Calculated properties

At the PBEsol level, a neutral Te-on-Cd antisite defect ($\mathrm{Te_{Cd}}$) in zinc-blende cadmium(II) telluride (32-atom cell, Cd-rich) shows a formation energy of 2.94 eV. At the PBE level, a neutral C interstitial in CoCO3 (R-3c) (40-atom cell) shows a net spin moment of the cell of 2.004 μB and a largest spin moment on one atom of 2.571 μB. According to PET-OMAD-S+D3(BJ) (machine-learned potential), In$_2$AlP$_2$As (#156) has a shear modulus (Hill average) of 30.34 GPa, a Young's modulus (Hill average) of 79.63 GPa, an elastic constant C11 of 116.1 GPa, an elastic constant C12 of 49.92 GPa, an elastic constant C13 of 43.00 GPa and an elastic constant C33 of 132.7 GPa. At the PBEsol level, a two-dimensional (2D) nanosheet of Al$_3$BP$_4$ (remark: doubtful: the cell and its end members may not have kept one structure) shows an energy of mixing from BP and AlP as such sheets of 133.5 meV/atom. At the PET-OMat-S (machine-learned potential) level, the PdNi$_4$ (100) surface (#12) (10.8 Å film) shows a surface energy of 1.96 J/m². At the PBE level, Pt3Ge2 (Cmcm) shows a volume of 16.7 Å³ per atom. As measured, Pt3Ge2 (Pnma) has a volume of 15.83 Å³/atom (diffraction). According to r2SCAN, Al-site Ga ($\mathrm{Ga_{Al}}$) in RuPtAl$_2$ (#225) (6.25% Ga) (remark: doubtful) has a density of states within about 0.4 eV of the Fermi level of 0.299 states/eV per atom. According to PBE, HfSnO4 (I41/amd) has a formation energy of -2.30 eV per atom.